Computed values

Within DFT-PBE, diamond (carbon) (ε_biax = +1.2% in the (001) plane) (remark: without LO-TO splitting) is found to have a highest zone-center phonon of 1287 cm⁻¹. Measurements on unstrained C (diamond, Fd-3m) find a highest zone-centre phonon of 1332 cm⁻¹ (single crystal, Raman).
Within PET-OMAD-S (machine-learned potential), CuO (space group P42/mmc) (+0.75% biaxial strain in the (001) plane) (remark: without LO-TO splitting) is found to have a highest zone-center phonon of 531 cm⁻¹. In the lab, unstrained CuO (monoclinic (tenorite), C2/c) shows a highest zone-centre phonon of 625 cm⁻¹ (powder, 300 K, Raman spectroscopy).
trigonal Ga₂NP (space group P3m1, trigonal) was studied in DFT-PBEsol (remark: without LO-TO splitting), where its highest zone-center phonon equals 564 cm⁻¹.
Within PBE+D3(BJ), monoclinic antimony sulfide (Sb₂S₃) (space group C2/m, monoclinic) (ε_biax = +1.5% in the (001) plane) (remark: without LO-TO splitting) is found to have a highest zone-center phonon of 314 cm⁻¹.
Within PET-OMat-S (machine-learned potential), Ni4SiTi3 (space group Pm) (remark: without LO-TO splitting) is found to have a highest zone-center phonon of 379 cm⁻¹.
rhombohedral ordered Mg₀.₅Zn₀.₅O (space group R3̄m, rhombohedral) (uniaxially strained by +0.5% along [112̄0]) was studied in MACE-MPA-0 (machine-learned potential) (remark: without LO-TO splitting), where its highest zone-center phonon equals 542 cm⁻¹.
orthorhombic ordered Ba₀.₅Ca₀.₅ZrO₃ (space group Amm2, orthorhombic) was studied in rigid-ion Morse (force field) (remark: without LO-TO splitting), where its highest zone-center phonon equals 911 cm⁻¹.
zinc-blende beryllium sulfide (uniaxially strained by -1% along [001]) was studied in PBEsol+D3(BJ)-ATM (remark: without LO-TO splitting), where its highest zone-center phonon equals 599 cm⁻¹.
Within MACE-MPA-0 (machine-learned potential), orthorhombic Mg-Al compound MgAl₃ (space group Cmmm, orthorhombic) (ε_biax = -1.5% in the (001) plane) (remark: without LO-TO splitting) is found to have a highest zone-center phonon of 307 cm⁻¹.
rock-salt ytterbium monosulfide was studied in DFT-r2SCAN (remark: without LO-TO splitting), where its highest zone-center phonon equals 228 cm⁻¹. Experimentally, YbS (Fm-3m) has a zone-centre TO phonon of 199 cm⁻¹ (IR).
tetragonal ordered NaTa₀.₅Nb₀.₅O₃ (space group P4/m, tetragonal) was studied in MACE-MPA-0 (machine-learned potential) (remark: without LO-TO splitting), where its highest zone-center phonon equals 880 cm⁻¹.
beta-NiZn (space group Pm3̄m, cubic) (uniaxially strained by -3.6% along [001]) was studied in MACE-MPA-0 (machine-learned potential) (remark: without LO-TO splitting), where its highest zone-center phonon equals 219 cm⁻¹.
Within PET-OMat-S (machine-learned potential), NaCl-type sodium bromide (ε_biax = +3% in the (001) plane) (remark: without LO-TO splitting) is found to have a highest zone-center phonon of 141 cm⁻¹. Experiment gives NaBr (Fm-3m) a highest zone-centre phonon of 135 cm⁻¹ (film, far-infrared transmission).
Within DFT-PBEsol, rhombohedral bismuth ferrite (space group R3c, rhombohedral) (pressure: 10 GPa) (remark: without LO-TO splitting) is found to have a highest zone-center phonon of 607 cm⁻¹. When BiFeO3 (rhombohedral R3c) at ambient pressure is measured, the highest zone-centre phonon is 525 cm⁻¹ (bulk sample, E mode, Raman spectroscopy).
monoclinic Hg-Sn compound Hg₃Sn (space group C2/m, monoclinic) (in the unit cell of In₃Sn) was studied in DFT-PBEsol (remark: without LO-TO splitting), where its highest zone-center phonon equals 113 cm⁻¹.
Within DFT-PBE, Pb2TeS (space group P-4m2) (remark: without LO-TO splitting) is found to have a highest zone-center phonon of 175 cm⁻¹.
tetragonal calcium ruthenium niobium oxide (Ca₂RuNbO₆) (space group P4/mmm, tetragonal) was studied in MACE-MPA-0 (machine-learned potential) (remark: without LO-TO splitting), where its highest zone-center phonon equals 687 cm⁻¹.
Within PBE+D3(BJ), hexagonal B₄N₃As (space group P6̄m2, hexagonal) (remark: without LO-TO splitting) is found to have a highest zone-center phonon of 1567 cm⁻¹.
Within GFN1-xTB (tight binding), Ga5AlP3As3 (space group Pmm2) (remark: without LO-TO splitting) is found to have a highest zone-center phonon of 351 cm⁻¹.
Mn4InAlB4 (space group Cmmm) was studied in PET-OMat-S (machine-learned potential) (remark: doubtful: it relaxed to a cell whose proportions differ from the given one's by over 8%; without LO-TO splitting), where its highest zone-center phonon equals 930 cm⁻¹.
Within DFT-PBEsol, cubic magnesium antimonide (Mg₂Sb) (space group Fm3̄m, cubic) (remark: without LO-TO splitting) is found to have a highest zone-center phonon of 187 cm⁻¹.
Within PET-OMat-S (machine-learned potential), hexagonal KTiAsCl₂ (space group P6̄m2, hexagonal) (remark: without LO-TO splitting) is found to have a highest zone-center phonon of 252 cm⁻¹.
Within PBE+D3(BJ), hexagonal tungsten tantalum sulfide (WTaS₄) (space group P6̄m2, hexagonal) (remark: without LO-TO splitting) is found to have a highest zone-center phonon of 418 cm⁻¹.
A nanosheet of Sn₂CO₂ was studied in DFT-PBEsol (remark: without LO-TO splitting), where its highest zone-center phonon equals 682 cm⁻¹.
trigonal ordered CdSe₀.₅Te₀.₅ (space group P3m1, trigonal) was studied in DFT (LDA) (remark: without LO-TO splitting), where its highest zone-center phonon equals 183 cm⁻¹.
Within DFT-PBEsol, hexagonal thorium monosilicide (ThSi) (space group P6₃/mmc, hexagonal) (+3% [0001] uniaxial strain, lateral dimensions fixed) (remark: without LO-TO splitting) is found to have a highest zone-center phonon of 264 cm⁻¹.
tetragonal ordered Ca₀.₅Sr₀.₅O₂ (space group I422, tetragonal) was studied in CHGNet 0.3.0 (machine-learned potential) (remark: without LO-TO splitting), where its highest zone-center phonon equals 810 cm⁻¹.
tetragonal EuTiO₂S (space group P4/mmm, tetragonal) was studied in MACE-MPA-0 (machine-learned potential) (remark: without LO-TO splitting), where its highest zone-center phonon equals 407 cm⁻¹.
Within DFT-PBEsol, 3C-silicon carbide (uniaxially strained by -1.2% along [001]) (remark: without LO-TO splitting) is found to have a highest zone-center phonon of 792 cm⁻¹. Experiment gives unstrained SiC (3C (zinc blende), F-43m) a highest zone-centre phonon of 797.5 cm⁻¹ (292 K, FTIR reflectance).
InAlO3 (space group P63/mmc) was studied in DFT-PBEsol (remark: without LO-TO splitting), where its highest zone-center phonon equals 763 cm⁻¹.
Within MACE-MPA-0 (machine-learned potential), rhombohedral titanium bismuth iron oxide (TiBiFe₂O₆) (space group R3, rhombohedral) (remark: not the ground state; without LO-TO splitting) is found to have a highest zone-center phonon of 609 cm⁻¹.
orthorhombic ordered In₁.₅Al₀.₅AuSb₃ (space group C222, orthorhombic) was studied in SevenNet-0 (machine-learned potential) (remark: without LO-TO splitting), where its highest zone-center phonon equals 274 cm⁻¹.